(110) NbTiGe4 surface in #22, 8.6 Å slab
functional: DFT (PBEsol)
calculated band gap: 0.00 eV

Bi2In2As3Br3, neutral Br vacancy (site 1 of 3) in a sheet, 20-atom cell
functional: DFT-LDA
remark: doubtful
total magnetic moment per cell: 0.297 μ_B
max. atomic spin moment ms: 0.042 μ_B

(0001) InScO3 surface in #148, 14.2 Å slab
functional: HSE06 hybrid DFT
E_vac − E_CBM: 2.47 eV

Sb3GaSe4Te2, Br_Se defect (site 3 of 4) in a sheet, 1 in every 8 substituted
functional: r2SCAN meta-GGA
remark: doubtful
workfunction: 4.42 eV

ullmannite-type PdSbS
functional: DFT (PBE)
volume per atom: 20.5 Å³ per atom

GaInAl2Te3Se in #71
functional: r2SCAN meta-GGA
mean separation ⟨d⟩ between aluminum and its 6 closest neighbors: 2.937 Å

(11-20) CdPbTe2 surface in #166, 6.6 Å slab
functional: DFT-LDA
workfunction: 4.81 eV

(010) AlGa3As2P2 surface in #8, 3.9 Å slab
functional: r2SCAN meta-GGA
E_vac − E_CBM: 3.63 eV

gray antimony (Sb), Ga_Sb defect, 1 in every 32 substituted
functional: DFT (PBE)
substitution energy: 0.32 eV

Cu4I3Br in #215
functional: GFN1-xTB (tight binding)
hole effective mass (harmonic mean over directions): 1.044 m0
Voigt–Reuss–Hill shear modulus: 16.61 GPa
isotropic Young's modulus in the Voigt–Reuss–Hill (VRH) scheme: 45.11 GPa
maximum phonon frequency at Γ (simulation cell): 186.0 1/cm
formation energy referenced to the F-43m phases of CuI and CuBr: 4.464 meV atom⁻¹
polycrystalline Poisson's ratio ν (Hill average): 0.358

Sn5Ge2Si5 in #25, Ga_Si defect (site 4 of 5), 1 in every 10 substituted
functional: DFT (PBEsol)
a: 4.167 Å
lattice constant b: 4.178 Å
unit-cell edge length c: 18.05 Å
mean dopant–neighbour distance over the 4 closest atoms: 2.530 Å
ΔV_atom/V_atom: 0.482 %

BAs (boron arsenide) in #187, ultrathin sheet, 3-layer slab
functional: rev-vdW-DF2
calculated band gap: 0.74 eV
measured: bulk BAs (cubic (zinc blende), F-43m): band gap = 1.82 eV (single crystal, 300 K, UV-visible absorption)

CrMoW2N4 in #164, O_N defect (next to 3 Cr and 3 W), 25% O substitution
functional: DFT (PBEsol)
remark: doubtful
a: 2.815 Å
unit-cell edge length c: 11.41 Å
mean dopant–neighbour distance over the 6 closest atoms: 2.265 Å
ΔV_atom/V_atom: 2.844 %

Sn2CuAu in #156, Bi_Sn defect (site 2 of 6), 5.56% Bi substitution
functional: DFT (PBEsol)
density of states within about 0.4 eV of the Fermi energy: 0.333 states/eV per atom

silicon-I
functional: DFT (PBE)
Voigt–Reuss–Hill shear modulus: 62.12 GPa
isotropic Young's modulus in the Voigt–Reuss–Hill (VRH) scheme: 151.1 GPa
elastic stiffness constant C11: 152.6 GPa
elastic stiffness constant C12: 56.73 GPa
elastic stiffness constant C44: 73.88 GPa
polycrystalline Poisson's ratio ν (Hill average): 0.216
measured: shear modulus = 66.2 GPa, Young's modulus = 160 GPa (diamond), C11 = 167.5 GPa (298 K), C12 = 63.9 GPa (cubic, single crystal, 298 K), C44 = 80 GPa (cubic), Poisson's ratio = 0.27 (single crystal, in (100) plane)

(11-20) CV2 surface in #164, 4.3 Å slab
functional: DFT (PBEsol)
density of states within about 0.2 eV of the Fermi energy: 0.917 states/eV per atom